Compound  Space group  Theory  Remark  Result  lab value
GeLaNaSe4  I222  hybrid DFT (HSE06)  -  calculated minimum direct band gap 1.58 eV  -
PoSY2  R-3m  r2SCAN+rVV10  -  average volume per atom 26 Å³/atom  -
LiHgSbS3  Cc  r2SCAN+rVV10  -  ρ 5.20 g cm⁻³; signed distance to the hull of all other phases (positive above) 29 meV/atom; cohesive energy of the solid 2.97 eV atom⁻¹  -
Er2Hg6Na  P6/mmm  DFT (r2SCAN)  -  formation energy from the elements -0.4 eV atom⁻¹  -
Bi2IInSe4  R3m  r2SCAN+rVV10  -  average volume per atom 32 Å³/atom  -
rhombohedral CuLaO3  -  DFT-PBEsol  -  average volume per atom 11 Å³/atom  volume 11.54 Å³/atom (diffraction)
TiNbSe4  P2/m  r2SCAN, from the optical spectrum  -  plasma frequency of the Drude term 3.22 eV  -
LuSrTe2  R-3m  DFT (r2SCAN)  -  average volume per atom 32 Å³/atom  -
Rh3Te4  C2/m  DFT-PBEsol  -  constant-volume pressure rise per kelvin at 300 K from DFT-PBEsol 2.66 MPa/K; magnitude of the average linear CTE at 300 K from PBEsol 8.8 10⁻⁶/K  -
CN3Ta2Ti2  R-3m  DFT (r2SCAN)  -  magnetic moment per atom 0.0 μB per atom  -
KAgCrO4  Cmcm  r2SCAN+rVV10  -  average volume per atom 15 Å³/atom  -
YNi2B2C (yttrium nickel borocarbide)  I4/mmm  DFT (r2SCAN)  -  solar absorption efficiency of a flat surface 45 %; LSPR quality factor −ε′/ε″ (λ = 633 nm) 0.00; power reflection coefficient at 633 nm 52 %; daylight transmittance at a film thickness of 10 nm 25 %; difference in reflectivity between polarization directions at a wavelength of 633 nm 4 points  -
Li2CeI6  P-31m  r2SCAN+rVV10  -  average volume per atom 36 Å³/atom  -
NOF (nitrosyl fluoride)  Pnma  r2SCAN+D4  -  average volume per atom 14 Å³/atom  -
CuNa2Sb  Cmcm  r2SCAN+rVV10  -  ρ 4.01 g cm⁻³; signed distance to the hull of all other phases (positive above) 37 meV/atom; cohesive energy of the solid 2.65 eV atom⁻¹  -
LiBH4  F-43m  r2SCAN+rVV10  -  magnetic moment per atom 0.0 μB per atom  -
CaMgNb2O6  R3  DFT (r2SCAN)  -  average volume per atom 12 Å³/atom  -
Ga3Rh  P4_2/mnm  r2SCAN+D4  -  formation energy from the elements -0.4 eV atom⁻¹  formation enthalpy -179 kJ/mol (by direct synthesis calorimetry)
KSrBi  P63/mmc  r2SCAN+rVV10  -  magnetic moment per atom 0.0 μB per atom  -
BLa3O6  Cmc2_1  r2SCAN, of the electrons alone, at long wavelengths  -  refractive index 1.976; optical anisotropy Δn 0.129  BLa3O6 (phase not stated): refractive index 1.948 (at 589 nm, middle principal value)
IOs2Y2  R-3m  r2SCAN+rVV10  -  ρ 8.75 g cm⁻³; cohesive energy of the solid 6.08 eV atom⁻¹; density of states at the Fermi level 0.586 per eV per atom  -
natrite (sodium carbonate)  -  hybrid DFT (HSE06)  -  formation energy from the elements -1.8 eV atom⁻¹  formation enthalpy -1129.2 kJ/mol (monoclinic, 298 K)
glaserite-type thallium molybdate  -  r2SCAN, averaged at 300 K  -  direction-averaged hole mass 2.13 m_0  -
BeCdO4Si  I-4  DFT (r2SCAN)  -  average volume per atom 11 Å³/atom  -
InI3 (indium(III) iodide)  R-3  r2SCAN+rVV10  -  magnetic moment per atom 0.0 μB per atom  -
NaBF4 (sodium tetrafluoroborate)  P6_222  r2SCAN+rVV10  -  magnetic moment per atom 0.0 μB per atom  -
SrMgIn2O5  Cmcm  DFT (r2SCAN)  -  electron density-of-states effective mass 0.30 m_0; effective electron mass mn* in the direction of lowest mass 0.29 m_0; heaviest principal electron mass 0.32 m_0; CB to CB+1 separation ΔE at the CBM k-point 1.53 eV; hole DOS mass 6.98 m_0; hole effective mass in the lightest direction 1.85 m_0  -
PbBr2  Fm-3m  optB86b-vdW  -  average volume per atom 33 Å³/atom  PbBr2 (Pnma): volume 30.34 Å³/atom (diffraction)
Be2PtRh  P4/mmm  DFT (r2SCAN)  -  formation energy from the elements -0.8 eV atom⁻¹  -
Mg2AgGa  Fm-3m  DFT (r2SCAN)  -  solar absorption efficiency of a flat surface 19 %; LSPR quality factor −ε′/ε″ (λ = 250 nm) 2.25; power reflection coefficient at 250 nm 74 %; daylight transmittance at a film thickness of 10 nm 24 %  -
Cu2LaLi2Si2  R-3m  DFT (r2SCAN)  -  phonon-limited resistivity along the most conductive direction at 300 K 12.01 μΩ·cm; maximum-to-minimum directional resistivity ratio 5.71; phonon-limited resistivity at 77 K from the Ziman formula (r2SCAN) 2.23 μΩ·cm; temperature coefficient of the phonon-limited resistivity at 300 K in r2SCAN 0.38 % per K; τ_Drude (300 K, r2SCAN) 16.6 fs; plasma energy ħω_p (r2SCAN) 4.22 eV  -
CeRuSi  P4/nmm  DFT (r2SCAN)  the magnetic order is undecided  magnetic moment per atom 0.4 μB per atom  -